Computed values

We ran PBE+SOC on cubic cobalt (Co) (Fm-3m) and found that its DOS within ~0.2 eV of E_F is 1.133 states/eV per atom, its mean Fermi velocity ⟨v_F⟩ is 3.726 10⁵ m/s and its max. atomic spin moment m_s is 1.700 μB. When Co (cubic close-packed (fcc), nanocrystalline, Fm-3m) is measured, the ordered moment is 1.8 μB (film, 21.6 nm, for Co, 300 K, SQUID magnetometry).

When In2PAs (R3m) (+3% biaxial strain in the (0001) plane) is calculated with PET-OMat-S (machine-learned potential), the atomic volume is 29.3 Å³/atom.